Formula, Symmetry, Case, Theory, Remark, Result, observed
Ta2Co2AlBi, I-42d, -, SevenNet-0 (machine-learned potential), -, cell volume per atom 17 A^3/atom, -
Ir₃NiCu₂ intermetallic, P4mm, using the Co₃NiCu₂ cell parameters, r2SCAN-L, -, DOS within ~0.2 eV of E_F 0.754 states/eV per atom, -
thallium indium chloride (TlInCl₆), C2, under biaxial strain of -2.4% in the (001) plane, rev-vdW-DF2, -, calculated bandgap 2.3 eV, -
rhodium manganese arsenide (Rh₃MnAs₄), Pm, -, r2SCAN meta-GGA, -, net spin moment 0.4 μB/atom, -
C₅FeO₅, C2/c, at 6 GPa, HSE06+D3, doubtful, harmonic average of the effective mass of holes over crystal directions 4.848 mₑ, -
ordered In₀.₁₂₅Ga₀.₃₇₅Al₀.₅N, P3m1, -, r2SCAN meta-GGA, -, calculated smallest direct gap 1.750 eV, -
ordered Ga₀.₂₅Al₀.₇₅P₀.₇₅As₀.₂₅, R3m, using the GaAl₃P₃Sb cell parameters, HSE06 hybrid DFT, -, calculated bandgap 2.1 eV, -
C₁₈H₁₂Br₄, P-1, -, r2SCAN+rVV10, -, formation energy per atom 0.0 eV per atom, -
vanadium nitride (V₄N), Pm-3m, under biaxial strain of -0.5% in the (110) plane, GGA-PBEsol, -, DOS within ~0.2 eV of E_F 1.227 states/eV per atom; total energy per atom referenced to zero strain 0.061 meV/atom; half-trace of the in-plane stress tensor (compression negative) -0.133 GPa, -
lanthanum yttrium bismuth oxide (LaYBiO₂), P4/mmm, -, MACE-MPA-0 (machine-learned potential), -, cell volume per atom 22 A^3/atom, -
ruthenium gallium boride (Ru₃Ga₂B₂), Cmmm, uniaxial strain ε = +1.2% along [001], optPBE-vdW, -, DOS within ~0.2 eV of E_F 0.504 states/eV per atom, -
Ti₆C₅S, C2/m, -, r2SCAN meta-GGA, -, DOS within ~0.4 eV of E_F 0.287 states/eV per atom, -
ordered Mg₀.₄Zn₀.₆O, Imm2, -, revTPSS, doubtful: it includes the strain energy of another functional's geometry, formation energy per atom -1.9 eV per atom, -
Pd₅Ag₂Cu₂Sn₃ intermetallic, Imm2, uniaxial strain ε = -2.4% along [001], HISS, -, calculated bandgap 0.0 eV, -
Fe₁₀CoNi intermetallic, P-1, -, DFT-LDA, -, net spin moment 2.3 μB/atom, -
vanadium tungsten molybdenum selenide (VWMoSe₆), P3m1, using the NbWMoSe₆ cell parameters, r2SCAN+rVV10, -, B_0 43 GPa, -
Ni₃Bi intermetallic, I4/mmm, -, LDA+SOC, -, DOS within ~0.2 eV of E_F 0.887 states/eV per atom, -
GaAl2Bi3, P3m1, -, GGA-PBEsol, -, C44 18.76 GPa; polycrystalline Poisson's ratio ν (Hill average) 0.288; longitudinal sound speed in the polycrystalline material 3.302 km/s; polycrystalline transverse sound velocity 1.801 km/s; Debye temperature Θ_D from the average sound velocity 188.5 K, -
Sn3S3Se2Te, P3m1, +1.6% biaxial strain in the (0001) plane, M06-SX, "doubtful: the average over energy may be far from the value at the Fermi level itself, and can even change the other way", DOS within ~0.2 eV of E_F 0.055 states/eV per atom, -
Co₂Pd₄Ni₃ intermetallic, C2/m, -, GGA-PBEsol, -, cell volume per atom 12 A^3/atom, -
Sr₃Sb₂O₈, R-3m, -, DFT-LDA, -, calculated bandgap 2.6 eV, -
Ce₂NOCl, P3m1, -, GGA-PBEsol, -, net spin moment 0.4 μB/atom, -
SrReTeO₆, P312, -, HSE06 hybrid DFT, "doubtful: the run may have ended in a false, metastable or unconverged electronic or spin state", DOS within ~0.2 eV of E_F 0.115 states/eV per atom; spin polarisation in the vicinity of the Fermi level 100 %, -
titanium vanadium chromium nitride (Ti₃VCrN₅), R3m, under biaxial strain of +2% in the (0001) plane, optB86b-vdW, -, net spin moment 0.2 μB/atom, -
lanthanum iridium nickel phosphide (La₂Ir₃NiP₄), P-4m2, +2.4% shear deformation between [110] and [001], r2SCAN meta-GGA, "doubtful: the cells may differ in a second way, such as a distortion that only some of them made, so their differences needn't come from the stated change", average nearest-neighbour interatomic distance 2.515 Å; minimum first-shell distance around P 2.348 Å; d_max from P to its first coordination shell 2.540 Å, -
C16F8I2, P21/c, at 2 GPa, r2SCAN+D3(BJ), -, cell length a 11.77 Å; unit-cell edge length b 4.847 Å; unit-cell edge length c 13.36 Å; ρ_calc 2.861 g cm⁻³; average nearest-neighbour interatomic distance 1.376 Å; minimum first-shell distance around C 1.217 Å, "C16F8I2 (P21/c): a = 11.826, b = 5.078, c = 14.472 Å (single crystal, 123 K, single-crystal X-ray diffraction, on the paper's own axes)"
iron germanide (FeGe₂), P4/mmm, antiferromagnetic order between adjacent (001) planes, HSE06 hybrid DFT, -, largest atomic spin magnetic moment 2.179 Bohr magnetons, "FeGe2 (I4/mcm): ordered moment = 1 μB (for Fe, 4.2 K, approximate)"
cerium gold germanide (CeAuGe), P6₃mc, "(11-20) in-plane biaxial strain of -2.4%, no out-of-plane cell relaxation", r2SCAN meta-GGA, "doubtful: the average over energy may be far from the value at the Fermi level itself, and can even change the other way", DOS within ~0.2 eV of E_F 2.564 states/eV per atom, -
cadmium selenide (CdSe), Fm-3m, uniaxial strain ε = +1.5% along [001], r2SCAN meta-GGA, -, cell volume per atom 23 A^3/atom, unstrained CdSe (P63mc): volume = 28.05 Å³/atom (diffraction)
LaLiIn₅ intermetallic, P4/mmm, -, SevenNet-0 (machine-learned potential), -, C44 18.72 GPa; polycrystalline Poisson's ratio ν (Hill average) 0.319; longitudinal sound speed in the polycrystalline material 3.130 km/s; polycrystalline transverse sound velocity 1.613 km/s; Debye temperature Θ_D from the average sound velocity 182.4 K, -
MnZn6, Cmmm, -, WC, -, net spin moment 0.4 μB/atom, -
CuAg3V4O12, Immm, "+3% biaxial strain in the (001) plane, other dimensions held", GGA-PBEsol, -, average nearest-neighbour interatomic distance 2.004 Å; minimum first-shell distance around Cu 2.059 Å; d_max from Cu to its first coordination shell 2.059 Å, -